Compound & Space group & Case & Method & Remark & Result & lab value \\
\hline
trigonal Zr8NO2 & P-3m1 & (10-10) facet, 11.7 Å thick layer & DFT-r2SCAN & - & specific surface energy 1.6 J m⁻² & - \\
Sr2CaBN3 & P4/mmm & (110) surface, 13.0 Å film & SCAN+rVV10 & doubtful: it includes the strain energy of another functional's geometry & specific surface energy 0.7 J m⁻² & - \\
tetragonal Sr2MgIr3Sb4 & P-4m2 & neutral antimony on the iridium site (SbIr) (4-fold site), 30 atoms per supercell & r2SCAN+SOC & - & average DOS within approximately ±0.4 eV of the Fermi level 0.375 states/eV per atom & - \\
NbAsO5 & P4/n & (100) surface, 16.5 Å film & HSE12+SOC & - & ionization potential (IP) 9.3 eV & - \\
hexagonal NbSe2 (niobium(IV) selenide) & P63/mmc & niobium-site germanium (GeNb) (site 1 of 2), substituted fraction x = 1/12 & HSE06+D3(BJ) & - & average DOS within approximately ±0.4 eV of the Fermi level 0.487 states/eV per atom & - \\
tetragonal InSb (indium monoantimonide) & P4/nmm & - & OFR2 & - & volume per atom 28 A^3/atom & InSb (F-43m): volume = 33.98 Å³/atom (diffraction) \\
orthorhombic LaYLu2O6 & Pmn21 & - & OFR2 & doubtful: it includes the strain energy of another functional's geometry & mixing enthalpy with respect to Pnma LaLuO3 and Pnma YLuO3 3.967 meV/atom & - \\
LaRuSi2 & P21/m & Y substituting for La, 1 in 8 & DFT-r2SCAN & - & lattice parameter along the a axis 4.530 Å; lattice parameter b 4.101 Å; lattice parameter c 8.355 Å; average of the 17 shortest interatomic distances from the doping site 3.340 Å; relative change in volume per atom -0.964 % & - \\
trigonal CsRbCd2Sb2 & P-3m1 & antimony-site germanium (GeSb), substituted fraction x = 1/8 & r2SCAN+D3(BJ) & doubtful: it includes the strain energy of another functional's geometry & ΔE_sub 1.6 eV & - \\
BaMnRhAsP & C2221 & - & PET-OMat-S (machine-learned potential) & - & compression modulus 54 GPa & - \\
triclinic SeS7 & P1 & - & MACE-MPA-0+D3(BJ) (machine-learned potential) & - & volume per atom 27 A^3/atom & - \\
monoclinic Ca4Bi6O13 & Pm & calcium-site potassium (KCa), substituted fraction x = 1/8 & GW (G₀W₀@r2SCAN) & - & computed ε(lowest unoccupied) − ε(highest occupied) 1.618 eV & - \\
tetragonal Na4NpO5 & I4/m & neutral neptunium on the sodium site (NpNa), 30-atom supercell, elemental reference states & DFT-PBEsol & - & defect formation enthalpy ΔHf -1.0 eV & - \\
cubic MnCo2Al & Fm-3m & (110) facet, 8.0 Å thick layer & PBEsol+DMFT & - & largest long-lived d-shell local moment in the paramagnetic state 3.493 Bohr magnetons; largest unscreened (instantaneous) d-shell local moment 3.664 Bohr magnetons & - \\
tetragonal VMo4Ir5 & P4/mmm & (110) facet, 3.9 Å thick layer & DFT-PBEsol & - & specific surface energy 3.3 J m⁻² & - \\
monoclinic TiTa2W2Mo4 & C2/m & (100) facet, 12.8 Å thick layer & r2SCAN+SOC & - & average DOS within approximately ±0.2 eV of the Fermi level 0.708 states/eV per atom & - \\
tetragonal ZrS (zirconium monosulfide) & P4/nmm & zirconium-site silver (AgZr), substituted fraction x = 1/16 & GFN1-xTB (tight binding) & - & average DOS within approximately ±0.4 eV of the Fermi level 2.314 states/eV per atom & - \\
rhombohedral ZrTaC2 & R-3m & zirconium-site vanadium, substituted fraction x = 1/8 & DFT-r2SCAN & - & average DOS within approximately ±0.4 eV of the Fermi level 0.292 states/eV per atom & - \\
NiAgCu2In8 & C222 & Li substituting for Cu (next to 8 In and 2 Ni), 1 in 6 & BEEF-vdW & doubtful: it includes the strain energy of another functional's geometry & ΔE_sub -0.5 eV & - \\
tetragonal InAl5 & P4/mmm & (110) facet, 6.3 Å thick layer & DFT-HSE06 & doubtful & vacuum work function 4.5 eV & - \\
tetragonal ordered Ca4Sb2.5P0.5 & I-4 & neutral vacancy on the antimony sublattice (VSb) (site 2 of 2), 28-atom supercell, elemental reference states & DFT-r2SCAN & - & defect formation enthalpy ΔHf 0.6 eV & - \\
BaPt4Si4 & I4/m & (100) surface, 16.9 Å film & optPBE-vdW & - & average DOS within approximately ±0.2 eV of the Fermi level 0.345 states/eV per atom & - \\
hexagonal ZrO & P-62m & Pt substituting for Zr (6-fold site), 1 in 27 & optB88-vdW & - & average DOS within approximately ±0.4 eV of the Fermi level 0.227 states/eV per atom & - \\
Mg6Si2N & Fm-3m & - & BEEF-vdW & - & volume per atom 17 A^3/atom & - \\